Simulation summary

tetragonal Cs2PoBrCl5 [I4mm, tetragonal], +3% (100) biaxial strain, out-of-plane dimension fixed by DFT-HSE06 => calculated min. direct gap 4.193 eV
rhombohedral CdAlPS [R3m, rhombohedral] by DFT-HSE06 => calculated min. direct gap 2.803 eV
orthorhombic GeSi2 [Imm2, orthorhombic] by DFT-r2SCAN => calculated min. direct gap 1.282 eV
trigonal NaInSe2 [P-3m1, trigonal], -3% (0001) biaxial strain, out-of-plane dimension fixed by DFT-HSE06 => calculated min. direct gap 2.268 eV
tetragonal InAlAsP [P-4m2, tetragonal] by DFT-r2SCAN => calculated min. direct gap 1.442 eV
trigonal ZrSi2C3 [P3m1, trigonal] by HISS => calculated min. direct gap 1.704 eV
tetragonal MgZnO2 [I4_1/amd, tetragonal], at p = 7.5 GPa by DFT-HSE06 => calculated min. direct gap 5.217 eV [experiment: MgZnO2 (alloy, P63mc): band gap = 4.5 eV (film)]
monoclinic Ge2SSe3 [Cm, monoclinic] by QSGW => calculated min. direct gap 3.329 eV